Simulation summary

PW91 predicts that trigonal ordered Hg0.5Zn0.5Te [P3m1, no. 156] (remark: doubtful: so small a gap may close between the k-points) has a computed band gap of 0.02 eV. HSE06 hybrid DFT predicts that monoclinic MnCl2 (manganese chloride) [C2/m, no. 12] (under biaxial strain of -1.2% in the (001) plane) has a largest spin moment on one atom of 4.496 μB. HSE06 hybrid DFT predicts that a two-dimensional (2D) nanosheet of BaPbSn2F8 (barium lead tin fluoride) has a computed band gap of 5.41 eV. DFT (PBEsol) gives trigonal CsRbZrF6 (cesium rubidium zirconium fluoride) [P-3m1, no. 164] (ordered P-3m1 structure with 100% unlike-atom pairs) a formation energy of -3.43 eV per atom. DFT (PBEsol) gives rhombohedral Li8HfO6 (lithium hafnium oxide) [R-3, no. 148] (under biaxial strain of +1.2% in the (11-20) plane) a computed band gap of 5.43 eV. TPSS gives orthorhombic Ba3O9RuSnZr [Amm2, no. 38] a net magnetic moment of 0.13 μB per atom. DFT-LDA predicts that SrTiO3 [P4/mbm] (on the lattice of SrHfO3) has a mean electron effective mass of 0.59 electron masses. Experiment gives SrTiO3 (Pm-3m) an electron mass of 1.8 mₑ (roughly, a density-of-states mass, at light doping, below 9 K, from the electronic specific heat, on Nb-doped single crystals). DFT-LDA gives orthorhombic O2SeSrTi [Pmm2, no. 25] (at 7.5 GPa) a lattice constant a of 3.820 Å, a lattice constant b of 4.717 Å, a lattice constant c of 4.210 Å, a density of 5.395 g/cm³, a mean distance to the nearest neighbour of 2.129 Å and a shortest distance from O to its first shell of neighbours of 1.739 Å.